When rhombohedral Ba₃Sb₂O₈ (space group No. 166) is calculated with r2SCAN, the total magnetic moment per atom is 0.00 μB/atom.
When orthorhombic Ta₂BC (space group No. 63) is calculated with r2SCAN, the modulus of elasticity in shear is 180 GPa and the E-modulus is 449 GPa.
We ran r2SCAN on Na2S (space group P63/mmc) and found that its modulus of elasticity in shear is 11 GPa and its E-modulus is 30 GPa.
When tetragonal LaCoSi₃ (space group No. 107) is calculated with r2SCAN, the enthalpy of formation is -0.62 eV per atom.
When Y3ScO6 (space group Ia-3) is calculated with r2SCAN, the atomic volume is 14.1 Å³ per atom.
When orthorhombic NaPbScO₄ (space group No. 26) is calculated with HSE06, the calculated VBM–CBM gap is 2.78 eV.
We ran the RPA on formation and cohesion (on r²SCAN's orbitals) on trigonal Li₂SnF₆ (space group No. 162) and found that its E_coh (RPA) is 4.10 eV per atom.
We ran r2SCAN on VCoB3 (space group Cmcm) and found that its modulus of elasticity in shear is 223 GPa and its E-modulus is 539 GPa.
When B2 IrAl is calculated with r2SCAN, the enthalpy of formation is -1.04 eV per atom. Measurements on IrAl (Pm-3m) find a formation enthalpy of -185 kJ/mol (give or take 0.018, by direct synthesis calorimetry).
We ran r2SCAN on the (201) surface plane of orthorhombic Nb₂C (space group No. 62) and found that its work function φ is 3.84 eV.
We ran r2SCAN on tetragonal LaMn₂Ge₂ (space group No. 139) and found that its atomic volume is 19.7 Å³ per atom.
When BaIn2Sb4 (space group Pnma) is calculated with G₀W₀@HSE06, the min. E_g^dir (G0W0, HSE06 start) is 0.70 eV and the minimum direct gap minus fundamental gap (G0W0 on HSE06) is 0.09 eV. Experiment gives it a band gap of 0.1 eV (approximate).